We ran LDA on Cs$_{2}$ReCl$_{6}$ (cesium hexachlororhenate(IV)) (space group Fm-3m) and found that its TDDFT absorption depth at 30.4 nm is 154.1 nm, its TDDFT absorption depth at 58.4 nm is 9.5 nm, its reflectance at a wavelength of 30.4 nm from time-dependent density functional theory is 0.36 %, its reflectance at a wavelength of 58.4 nm from time-dependent density functional theory is 13.2 % and its absorption length ratio L$_{abs}$(30.4 nm)/L$_{abs}$(58.4 nm) is 16.2. When Lu$_{2}$Ge$_{2}$O$_{7}$ (lutetium digermanate) (space group P4$_{1}$2$_{1}$2) is calculated with r2SCAN, the total magnetic moment per atom is 0.00 μ_B/atom. Experiment gives CuO2Sr (Cmcm) a band gap of 1.42 eV (single crystal, 300 K, polarized absorption). When CuO$_{2}$Sr (space group Cmcm) (bands: r2scan, kelvin: 600) is calculated with r²SCAN+DMFT on the frontier bands at 600 K, paramagnetic, the PM-phase bandgap E$_{g}$ with the frontier bands treated in DMFT is 1.9 eV and the long-lived local moment along one axis from paramagnetic DMFT on the frontier bands is 1 μ_B. When LiPdPtCu (space group P4/nmm) is calculated with r2SCAN, the volume per atom is 13.1 Å3/atom. We ran an optimally tuned hybrid (PBE-based) on cristobalite-type boron arsenate (space group I-4) and found that its tuned short-range exact-exchange admixture is 32.6 % and its position variance ⟨r²⟩ − ⟨r⟩² of the tuning Wannier function is 1.75 Å². When O$_{3}$SbTl (space group P-31c) is calculated with r²SCAN+rVV10, the min ω$_{opt}$(Γ) is 28 cm^-1, the highest optical phonon frequency for q → 0 including the nonanalytic term is 663 cm^-1 and the minimum eigenvalue of the static dielectric tensor is 10.27. We ran HSE06 on Ga$_{2}$O$_{7}$Si$_{2}$ (space group C2/m) and found that its E$_{f}$ is -2.42 eV/atom. We ran r2SCAN on Ca$_{5}$O$_{18}$Ti$_{6}$Zn (space group P3) and found that its D$_{calc}$ is 4.17 g cm⁻³, its energy above the convex hull of competing phases is 32 meV/atom and its E$_{coh}$ is 6.32 eV/atom. We ran r2SCAN on In2TiO5 (space group Pnma) and found that its static k value is 22.9. We ran PBEsol on Bi$_{2}$Li$_{3}$Pd$_{2}$ (space group R3m) (wavelength: 633, thickness: 10) and found that its b* (yellowness/blueness) is 26, its chroma C* is 41, its solar absorptance of a flat surface is 33 %, its visible light transmittance of a 10 nm thick film is 74 % and its width of the photon-energy interval showing hyperbolic behaviour is 0.00 eV. When Pb2V2O7 (P21/c) is measured, the density is 6.38 g/cm³ (chervetite, calculated from X-ray cell). We ran r²SCAN+rVV10 on chervetite (lead(II) pyrovanadate) and found that its D$_{calc}$ is 6.50 g cm⁻³, its energy above the convex hull of competing phases is -20 meV/atom and its E$_{coh}$ is 5.50 eV/atom. We ran r2SCAN on OsSi$_{3}$V$_{4}$ (space group P-4m2) and found that its volume per atom is 12.7 Å3/atom.